According to r2SCAN, BaMg4In (Cmcm) has a heat of formation of -0.15 eV/atom.

According to HSE06, AgCuIn$_2$Se$_4$ (I$\bar{4}$2m) has a calculated direct gap E$_g$^dir of 0.63 eV, a calculated band gap with SOC of 0.55 eV and a calculated lowest direct energy gap with spin–orbit effects of 0.55 eV. Measurements on AgCuIn2Se4 (alloy, I-42d) find a band gap of 1.09 eV (film, 300 K, optical transmission) and a band gap of 1.14 eV (film, optical absorption).

According to r2SCAN, Ti$_2$NbRu (P4/mmm) has an average interband ε₂ between 800 and 2500 nm of 42.

At the r2SCAN level, tetragonal Cu2MnAlSe4 (I-4) shows a local magnetic moment on Mn of 4.12 μB and a local magnetic moment on Se of -0.05 μB.

According to r2SCAN, GeO2 (C2/m) has a V/N of 9.8 Å³/atom. Experimentally, GeO2 (P42/mnm) has a volume of 9.26 Å³/atom (diffraction).

According to r²SCAN+rVV10, CsNbBr3Cl3 (R3m) has a m$_e$* (DOS) of 5.8 m_0, a N$_c$ at 300 K of 3.5e+20 per cm³, an E$_{CB2}$ − E$_{CB1}$ of 0.01 eV, an effective mass of holes of 2.0 m_0, a density-of-states mass m$_d$* for holes of 2.4 m_0 and an effective valence band density of states (300 K) of 9.3e+19 per cm³.

At the r2SCAN level, C$_{11}$H$_9$Cl$_2$N$_3$O (P$\bar{1}$) shows an E$_g$ (r2SCAN, no SOC) of 3.02 eV.

According to HSE06, ordered Ba$_{0.25}$Sr$_{0.75}$Cl$_2$ (Pm$\bar{3}$m) has a calculated direct gap E$_g$^dir of 6.59 eV and a calculated band gap with SOC of 6.59 eV.

At the r²SCAN + spin-orbit coupling level, monoclinic Rb2TiI4Cl2 (C2/m) shows a hole-band spin splitting of 0.00 meV, a k-linear spin-splitting coefficient of the valence band of 0.00 eV Å, a conduction-electron spin splitting of 0.00 meV and a spin-splitting coefficient α$_{CB}$ of 0.00 eV Å.

At the r²SCAN+rVV10 level, InHF (C2/m) shows a hyperbolic window width of 1.61 eV and an average interband ε₂ between 800 and 2500 nm of 9.7.

At the r2SCAN level, LaMn$_4$Sn$_6$ (I$\bar{4}$2m) shows a net magnetic moment μ of 0.00 μB/atom.

According to r²SCAN+U+rVV10, NiV$_2$F$_{12}$ (P$\bar{1}$) has a formation energy relative to the convex hull of 0.0 meV per atom and a calculated density of 3.63 g/cm3.